| Crystal | Space group | System | Functional | Index of refraction n(λ → ∞) at the independent-particle level | Δn(ω→0) in the IPA | measured |
|---|---|---|---|---|---|---|
| Cs2BeGeSe4 | Fddd | gap: HSE06, wavelength: 345, thickness: 500 | r²SCAN+rVV10 with independent particles and HSE06's gap, at long wavelengths | 2.09 | 0.149 | - |
| monoclinic scandium oxyfluoride | P2₁/c, #14 | gap: HSE06, wavelength: 589, thickness: 500 | r²SCAN with independent particles and HSE06's gap, at long wavelengths | 1.81 | 0.105 | - |
| CaTeF6 | P1 | gap: HSE06, wavelength: 589, thickness: 500 | r²SCAN+rVV10 with independent particles and HSE06's gap, at long wavelengths | 1.59 | 0.090 | - |
| Sc₂ZnSe₄ | Pnma, #62 | gap: G0W0, wavelength: 589, thickness: 500 | r²SCAN with independent particles and G0W0's gap, at long wavelengths | 2.63 | 0.003 | - |
| cadmium cyanamide | R3̄m, #166 | gap: HSE06, wavelength: 589, thickness: 500 | r²SCAN with independent particles and HSE06's gap, at long wavelengths | 2.02 | 0.668 | - |
| calcium hafnium sulfide | Cmcm, #63 | gap: HSE06, wavelength: 589, thickness: 500 | PBEsol with independent particles and HSE06's gap, at long wavelengths | 2.85 | 0.223 | - |
| Cs2Sn2S5 | P-43m | gap: G0W0, wavelength: 589, thickness: 500 | r²SCAN+rVV10 with independent particles and G0W0's gap, at long wavelengths | 1.87 | 0.000 | - |
| SnK₂P₂ | Ibam, #72 | gap: HSE06, wavelength: 589, thickness: 500 | r²SCAN with independent particles and HSE06's gap, at long wavelengths | 2.42 | 0.311 | - |
| BeRaCl₄ | I4₁/a, #88 | gap: HSE06, wavelength: 589, thickness: 500 | r²SCAN+rVV10 with independent particles and HSE06's gap, at long wavelengths | 1.73 | 0.007 | - |
| SnBa₃KSb | Pmc2₁, #26 | gap: G0W0, wavelength: 1064, thickness: 500 | r²SCAN+rVV10 with independent particles and G0W0's gap, at long wavelengths | 3.27 | 0.150 | - |
| ilmenite-type CuVO3 | R-3 | gap: HSE06, wavelength: 589, thickness: 500 | r²SCAN with independent particles and HSE06's gap, at long wavelengths | 3.74 | 0.290 | - |
| In2TeSe2 | I41md | gap: own, wavelength: 589, thickness: 500 | PBEsol with independent particles and PBEsol's gap, at long wavelengths | 2.80 | 0.013 | - |
| GaNaK₂P₂ | Ibam, #72 | gap: HSE06, wavelength: 589, thickness: 500 | r²SCAN with independent particles and HSE06's gap, at long wavelengths | 2.49 | 0.153 | - |
| Ga₂InSe₃ | Cm, #8 | gap: HSE06, wavelength: 589, thickness: 500 | r²SCAN with independent particles and HSE06's gap, at long wavelengths | 2.64 | 0.051 | - |
| cadmium germanium phosphide chalcopyrite | - | gap: HSE06, wavelength: 589, thickness: 500 | r²SCAN with independent particles and HSE06's gap, at long wavelengths | 3.17 | 0.008 | refractive index 3.15 (chalcopyrite, at 10600 nm), size of the birefringence 0.0551 (at 850 nm, optically positive, prism) |
| SnCa₂Sr₃S₆ | P1, #1 | gap: HSE06, wavelength: 589, thickness: 500 | r²SCAN with independent particles and HSE06's gap, at long wavelengths | 2.34 | 0.097 | - |